* LaInSe₃ (P2₁/m): GGA-PBEsol density 5.668 g/cm³, mean distance to the nearest neighbour 2.793 Å, lattice constant a 7.838 Å, lattice constant b 4.270 Å, lattice constant c 8.590 Å, β of the conventional cell 90.46 °; vs lab value: LaInSe3 (hexagonal): density = 5.78 g/cm³ (directly measured density, not X-ray)
* antiperovskite Rb₃AuO: r²SCAN density 4.644 g/cm³, mean distance to the nearest neighbour 2.987 Å, lattice constant a 5.516 Å, mean distance from the Rb site to its 2 nearest neighbours 2.758 Å; vs lab value: a = 5.501 Å (X-ray diffraction)
* OsIr7 (Fm-3m): r²SCAN density 22.50 g/cm³, mean distance to the nearest neighbour 2.716 Å, lattice constant a 7.683 Å, mean distance from the Os site to its 12 nearest neighbours 2.716 Å
* Ta₁₀ZrV (C2/m): GGA-PBEsol density 15.38 g/cm³, mean distance to the nearest neighbour 2.814 Å, lattice constant a 9.277 Å, lattice constant b 6.547 Å, lattice constant c 7.340 Å, β of the conventional cell 109.0 °
* Ga₄Al₂Sb₃P₃ (P3m1): r²SCAN density 4.445 g/cm³, mean distance to the nearest neighbour 2.460 Å, lattice constant a 4.094 Å, lattice constant c 20.36 Å, mean distance from the Sb site to its 4 nearest neighbours 2.602 Å
* LaTe₂ (P2₁/c): r²SCAN density 6.686 g/cm³, mean distance to the nearest neighbour 3.181 Å, lattice constant a 9.247 Å, lattice constant b 4.585 Å, lattice constant c 9.234 Å, β of the conventional cell 90.09 °; vs lab value: LaTe2 (Fe2As structure, P4/nmm): density = 6.82 g/cm³
* SrAuH₃ (R3m): HSE (remark: doubtful: two programs disagree under PBEsol) density 6.545 g/cm³, lattice constant c 8.313 Å
* NbMoSi (Fmmm): r²SCAN density 7.850 g/cm³, mean distance to the nearest neighbour 2.570 Å, lattice constant a 5.042 Å, lattice constant b 8.435 Å, lattice constant c 8.632 Å, mean distance from the Nb site to its 15 nearest neighbours 2.970 Å